Calculated properties

formula	space group	system	method	cell volume per atom [Å3/atom]	measured
Na4IrO4	I4/m, tetragonal	-	PET-OMAD-S (machine-learned potential)	13.2	-
Mn2AlSb	P2_1, monoclinic	-1% uniaxial strain along [001]	GGA-PBE	15.2	-
AuInTeSe	R3m	-	r²SCAN	24.5	-
BaSrHfZrO6	P2/m, monoclinic	at 4 GPa	SCAN	13.9	-
CuPt-ordered AlGaAs2	R3m	-	GGA-PBE	23.6	-
Na2AgSbBr6	Fm-3m, cubic	-	r²SCAN	34.1	-
wurtzite silicon carbide	-	-0.75% biaxial strain in the (0001) plane	GGA-PBEsol	10.3	unstrained SiC (P63mc): volume 10.34 Å³/atom (diffraction)
SnGeSe4	P2_1/c, monoclinic	+1.6% uniaxial strain along [010]	GGA-PBEsol	25.9	-
In2PAs	P-4m2, tetragonal	+0.5% biaxial strain in the (001) plane	CHGNet 0.3.0 (machine-learned potential)	28.1	-
Ga2Al2As3Sb	Pm	-	DFT-LDA	23.6	-
open-framework silicon (Si24)	-	-0.75% biaxial strain in the (001) plane	SCC-DFTB (tight binding)	21.8	unstrained Si (Fd-3m): volume 20.02 Å³/atom (298 K, diffraction)
Nb4Pt3P8	P-4m2, tetragonal	-	GGA-PBE	15.6	-